{"formula": "HgHF", "sg": "P4/nmm", "xc": "GGA-PBEsol", "V/N [Å³/atom]": 12.0}
{"formula": "MgZrCoIn", "sg": "F-43m", "xc": "r2SCAN meta-GGA", "V/N [Å³/atom]": 17.0}
{"formula": "Ta₂Ge₃", "sg": "C2/m", "xc": "PET-OMat-S (machine-learned potential)", "V/N [Å³/atom]": 16.8}
{"formula": "Mn₂FeCoC₄", "sg": "I4̄", "case": "-3.6% uniaxial strain along [001]", "xc": "MACE-MPA-0 (machine-learned potential)", "V/N [Å³/atom]": 9.2}
{"formula": "TaRu₄", "sg": "I4/m", "xc": "r2SCAN meta-GGA", "V/N [Å³/atom]": 14.5}
{"formula": "PmPo", "sg": "Fm3̄m", "xc": "GGA-PBEsol", "V/N [Å³/atom]": 32.4, "expt.": "volume = 32.16 Å³/atom (diffraction)"}
{"formula": "Bi₂SbS₄", "sg": "Imma", "case": "-2% uniaxial strain along [100]", "xc": "r2SCAN meta-GGA", "V/N [Å³/atom]": 26.5}
{"formula": "IrAu7", "sg": "Fm-3m", "xc": "r2SCAN meta-GGA", "V/N [Å³/atom]": 17.1}
{"formula": "zirconium monosulfide (ZrS)", "sg": "P6₃/mmc", "xc": "r2SCAN meta-GGA", "V/N [Å³/atom]": 17.7, "expt.": "ZrS (P4/nmm): volume = 19.88 Å³/atom (diffraction)"}
{"formula": "tiemannite (mercury selenide)", "xc": "DFT-LDA", "V/N [Å³/atom]": 28.1, "expt.": "volume = 28.07 Å³/atom (diffraction)"}
{"formula": "HfTiZrS₃Se₃", "sg": "R3", "xc": "SevenNet-l3i5+D3(BJ) (machine-learned potential)", "V/N [Å³/atom]": 21.9}
{"formula": "pyrite-type PbO2", "sg": "Pa-3", "case": "-0.5% biaxial strain in the (001) plane", "xc": "mBEEF", "V/N [Å³/atom]": 13.0, "expt.": "unstrained PbO2 (P42/mnm): volume = 13.88 Å³/atom (diffraction)"}
{"formula": "ordered Ba₂Zn₀.₅Cd₀.₅", "sg": "P4/nmm", "xc": "PET-MAD-S 1.6 (machine-learned potential)", "V/N [Å³/atom]": 44.7}
{"formula": "Sr2ReRhO6", "sg": "R-3", "xc": "r2SCAN meta-GGA", "V/N [Å³/atom]": 12.5}
{"formula": "NiCo₃", "sg": "P4/mmm", "xc": "GGA-PBEsol", "V/N [Å³/atom]": 10.6}
{"formula": "ordered Ba₀.₅Sr₀.₅Se₀.₅Te₀.₅", "sg": "R3m", "xc": "GGA-PBEsol", "V/N [Å³/atom]": 35.7}
{"formula": "BaSr₂Lu₂O₆", "sg": "I4/mmm", "xc": "GGA-PBEsol", "V/N [Å³/atom]": 16.8}
{"formula": "Sr₂TeSe₂", "sg": "I4/mmm", "xc": "r2SCAN meta-GGA", "V/N [Å³/atom]": 31.2}
{"formula": "TiTaCo5Pt", "sg": "Pmm2", "xc": "r2SCAN meta-GGA", "V/N [Å³/atom]": 12.1}
{"formula": "In₄GaP₄Bi", "sg": "R3m", "xc": "SevenNet-0 (machine-learned potential)", "V/N [Å³/atom]": 27.7}
{"formula": "Zr3Rh2Ga4", "sg": "P-6", "case": "at 4 GPa", "xc": "vdW-DF3-opt1", "V/N [Å³/atom]": 16.5}
{"formula": "Ag₂PbSiO₄", "sg": "I4̄", "xc": "HSE06 hybrid DFT", "V/N [Å³/atom]": 14.6}
{"formula": "paramontroseite vanadium dioxide", "xc": "GGA-PBEsol", "V/N [Å³/atom]": 10.4, "expt.": "volume = 11.21 Å³/atom (diffraction)"}
{"formula": "beta-quartz silica", "xc": "SCAN+rVV10", "V/N [Å³/atom]": 13.6, "expt.": "volume = 13.23 Å³/atom (diffraction)"}
{"formula": "CsInBiH", "sg": "P3m1", "xc": "r2SCAN+rVV10", "V/N [Å³/atom]": 32.7}
{"formula": "BiSBr", "sg": "P3m1", "xc": "MACE-MPA-0+D3(BJ) (machine-learned potential)", "V/N [Å³/atom]": 30.2, "expt.": "BiSBr (Pnma): volume = 26.00 Å³/atom (diffraction)"}
{"formula": "Pd₄In₃Sn₂Sb", "sg": "P3m1", "xc": "GGA-PBEsol", "V/N [Å³/atom]": 20.9}
{"formula": "Ti₂NbRuN₄", "sg": "P6̄m2", "xc": "HSE03", "V/N [Å³/atom]": 9.9}
{"formula": "HfPd₂Co", "sg": "P4/mmm", "xc": "DFT-LDA", "V/N [Å³/atom]": 14.1}
{"formula": "MoSi4C5", "sg": "R3m", "case": "+0.5% biaxial strain in the (0001) plane", "xc": "r2SCAN meta-GGA", "V/N [Å³/atom]": 10.9}
{"formula": "TiNbZn4", "sg": "F-43m", "xc": "GGA-PBEsol", "V/N [Å³/atom]": 14.4}
{"formula": "CoPtPd2Si5", "sg": "P3m1", "case": "-1.5% uniaxial strain along [0001]", "xc": "GGA-PBEsol", "V/N [Å³/atom]": 15.0}